Task: estimate the PBEsol result for Cs2Se3Si (space group No. 12).
Answer: bulk modulus K 14 GPa

Task: estimate the MACE-MPA-0 (machine-learned potential) result for B2BrLaO4 (space group No. 2).
Answer: bulk modulus K 66 GPa

Task: estimate the rVV10 result for Ge4Se3S (space group R3m).
Answer: bulk modulus K 38 GPa

Task: estimate the vdW-DF2 result for HLi4P (space group No. 88).
Answer: bulk modulus K 29 GPa

Q: What does PET-OMat-S (machine-learned potential) give for Pb5S4Se (space group R-3m)?
A: The bulk modulus K is 48 GPa.

Q: What does PET-OMat-S (machine-learned potential) give for HfMoNi2Si8 (space group No. 10)?
A: The bulk modulus K is 137 GPa.

Task: estimate the PBE result for Mo2O9W (space group No. 65).
Answer: bulk modulus K 166 GPa

Q: What does PBE give for AlBiGaO6Sc (space group No. 146)?
A: The bulk modulus K is 144 GPa.

Task: estimate the MACE-MPA-0 (machine-learned potential) result for B3N2P (space group No. 8) (remark: doubtful).
Answer: bulk modulus K 90 GPa

Task: estimate the PET-OMAD-S (machine-learned potential) result for C3HfVW (space group No. 156).
Answer: bulk modulus K 289 GPa

Q: What does MACE-MPA-0 (machine-learned potential) give for NbTa3 (space group No. 225)?
A: The bulk modulus K is 186 GPa.

Q: What does PET-OMat-S+D3(BJ) (machine-learned potential) give for magnesium silicon nitride (space group No. 160)?
A: The bulk modulus K is 158 GPa.
Experiment gives MgSiN2 (Pna21) a bulk modulus of 184 GPa (powder).

Q: What does MACE-MPA-0 (machine-learned potential) give for Cd3O4Zn (space group No. 221)?
A: The bulk modulus K is 131 GPa.

Q: What does PET-OMAD-S (machine-learned potential) give for Cu2ClI (space group Pmc21)?
A: The bulk modulus K is 54 GPa.

Q: What does PET-OMat-S (machine-learned potential) give for AsCd2I (space group No. 160)?
A: The bulk modulus K is 17 GPa.

Task: estimate the r2SCAN+D3(BJ) result for S3TeZn4 (space group No. 38).
Answer: bulk modulus K 72 GPa

Task: estimate the SevenNet-0 (machine-learned potential) result for In2AlGaO6 (space group R3).
Answer: bulk modulus K 176 GPa

Q: What does PBEsol give for Al3B2InN6 (space group No. 1)?
A: The bulk modulus K is 232 GPa.

Q: What does MACE-MPA-0 (machine-learned potential) give for Ge2N4OSSi2 (space group No. 8)?
A: The bulk modulus K is 122 GPa.

Task: estimate the PBEsol result for Ti2SnN3Br (space group P4/mmm).
Answer: bulk modulus K 168 GPa

Task: estimate the PET-MAD-S 1.6 (machine-learned potential) result for Hf2Zr4CN5 (space group C2/m).
Answer: bulk modulus K 211 GPa

Q: What does PBEsol give for BaSnO2 (space group P21/c)?
A: The bulk modulus K is 55 GPa.

Q: What does PET-OMat-S (machine-learned potential) give for MoRb4S3Se (space group No. 160)?
A: The bulk modulus K is 13 GPa.

Task: estimate the PET-OMat-S (machine-learned potential) result for GeSi3Sn2 (space group No. 44).
Answer: bulk modulus K 58 GPa

Q: What does PBE give for As4Ga5Sb (space group No. 160)?
A: The bulk modulus K is 56 GPa.

Task: estimate the PET-OMat-S (machine-learned potential) result for Hf8C5 (space group R-3m).
Answer: bulk modulus K 174 GPa

Q: What does PBEsol give for Cd2Hg3SeTe4 (space group No. 44)?
A: The bulk modulus K is 43 GPa.

Q: What does RPBE give for sodium iodide (space group No. 216)?
A: The bulk modulus K is 11 GPa.
Experiment gives NaI (Fm-3m) a bulk modulus of 16.1 GPa (295 K, average of room-temperature measurements in Landolt-Börnstein).

Q: What does PET-OMat-S (machine-learned potential) give for Co4Fe2MnNi5 (space group No. 47)?
A: The bulk modulus K is 169 GPa.

Q: What does SevenNet-0 (machine-learned potential) give for MoN2Ta (space group No. 164)?
A: The bulk modulus K is 365 GPa.

Task: estimate the PET-MAD-S 1.6+D3(BJ) (machine-learned potential) result for AlAs2In2Sb (space group No. 156).
Answer: bulk modulus K 57 GPa

Q: What does PBE give for Na2TaNbO6 (space group R3)?
A: The bulk modulus K is 112 GPa.